Calculations on D03 GaFe₃ (space group Fm3̄m, #225) with r2SCAN yield a largest atomic moment of 2.71 μB, a magnetisation of 1.84 T, a size of the spin polarisation at Fermi level of 72 % and a lead of parallel spins over the best other order of 113 meV per magnetic atom. As measured, GaFe3 (Fm-3m) has an ordered moment of 2.5 μB (for Fe). Calculations on CrSeBr (space group Pmmn) with r²SCAN+rVV10 (remark: the magnetic order is undecided) yield a largest atomic moment of 2.91 μB, a magnetisation of 0.49 T and a lead of parallel spins over the best other order of 0.0 meV per magnetic atom.